Computed values

| Formula | Space group | System | Method | Remark | Result | experiment |
|---|---|---|---|---|---|---|
| Mg4RuCu3 | P4/mmm | - | DFT-PBEsol | - | bulk modulus 89 GPa | - |
| Cu6SnO8 | Fm-3m | - | DFT-r2SCAN | - | formation energy -0.93 eV per atom | - |
| tetragonal NiRu₄V₅ | P4/mmm | - | PET-OMat-S (machine-learned potential) | - | elastic constant C44 82.40 GPa; Poisson's ratio (Hill average) 0.368; longitudinal speed of sound in a polycrystal 5.870 km/s; transverse speed of sound in a polycrystal 2.683 km/s; elastic Debye temperature 380.1 K | - |
| chalcopyrite GaAgSe₂ | I4̄2d | - | DFT-HSE06 | - | calculated band gap 1.42 eV | band gap = 1.8 eV (powder, optical band gap) |
| Ca4P2BrI | R-3m | - | DFT-r2SCAN | - | calculated band gap 1.95 eV | - |
| wolframite-type MoMgO₄ | - | - | DFT-PBEsol | - | formation energy -2.39 eV per atom | MoMgO4 (C2/m): formation enthalpy = -341.2 kcal/mol (298 K, EMF) |
| Zr5Te4 | I4/m | - | DFT (LDA) | - | density of states within about 0.2 eV of the Fermi level 0.636 states/eV per atom | - |
| tetragonal PbMoHf₂ | P4/mmm | - | DFT-PBEsol | - | volume 19.9 Å³ per atom | - |
| TaMoN | P4/nmm | +2% uniaxial strain along [001] | DFT-HSE06 | - | calculated band gap 0.00 eV | - |
| tetragonal PdPtCo₂ | P4/mmm | under uniaxial strain of -1% in the [001] direction | DFT (LDA) | - | volume 12.4 Å³ per atom | - |
| Ti3Ru2Fe | P4/mmm | - | OFR2 | - | calculated band gap 0.00 eV | - |
| Pt7Co | Fm-3m | - | mBEEF | doubtful | magnetic moment 0.51 μB per atom | - |
| monoclinic VHfO₄ | C2/m | (001) biaxial strain, ε = +0.8% | DFT-PBEsol | - | volume 12.9 Å³ per atom | - |
| trigonal W₂AlLiO₈ | P3̄m1 | - | DFT-HSE06 | - | volume 13.0 Å³ per atom | - |
| wurtzite HgSe | - | - | OFR2 | - | volume 29.2 Å³ per atom | HgSe (F-43m): volume = 28.07 Å³/atom (diffraction) |
| tetragonal Ga₂Te₅ | I4/m | under uniaxial strain of +1% in the [100] direction | GW (G0W0@HSE06) | - | calculated smallest direct gap 1.990 eV | Ga2Te5 (I4/m): smallest direct gap = 1.36 eV (film, optical absorption corrected for scattering) |
| Cu3Au-type Pt₃Mn | - | up-up-down-down magnetic structure | AM05 | - | largest spin moment on one atom 3.593 μB | Pt3Mn (Cu3Au type, Pm-3m): ordered moment = 3.6 μB (for Mn, 77 K, atomically ordered) |
| CdTe | R3m | - | DFT-PBEsol | - | shear modulus (Hill average) 13.88 GPa; Young's modulus (Hill average) 37.43 GPa; elastic constant C11 61.18 GPa; elastic constant C12 33.77 GPa; elastic constant C13 27.86 GPa | CdTe (F-43m): shear modulus = 14.2 GPa, Young's modulus = 37.3 GPa |
| Ti5Mo6Cu | Immm | - | DFT-r2SCAN | - | volume 15.3 Å³ per atom | - |
| tetragonal ZrGeO₄ | P4/nbm | (001) biaxial strain, ε = -1% | r²SCAN+D3(BJ) | - | volume 10.1 Å³ per atom | unstrained ZrGeO4 (I41/a): volume = 10.41 Å³/atom (diffraction) |
| CsRbAgBi | P21/m | - | DFT-HSE06 | - | volume 42.8 Å³ per atom | - |
| tetragonal Ag₃Mg₂Ba | P4/mmm | - | PET-OMat-S (machine-learned potential) | - | lowest optical phonon at the zone centre (negative if imaginary) 52.92 cm⁻¹ | - |
| hexagonal Ir₆CrTi | P6̄m2 | - | DFT-HSE06 | - | density of states within about 0.2 eV of the Fermi level 0.399 states/eV per atom; shear modulus (Hill average) 201.7 GPa; Young's modulus (Hill average) 509.3 GPa; elastic constant C11 648.7 GPa; elastic constant C12 206.2 GPa; elastic constant C13 203.9 GPa | - |
| orthorhombic Cr₂NbTiN₄ | Pmm2 | at a pressure of 4.5 GPa | DFT-PBEsol | - | volume 9.0 Å³ per atom | - |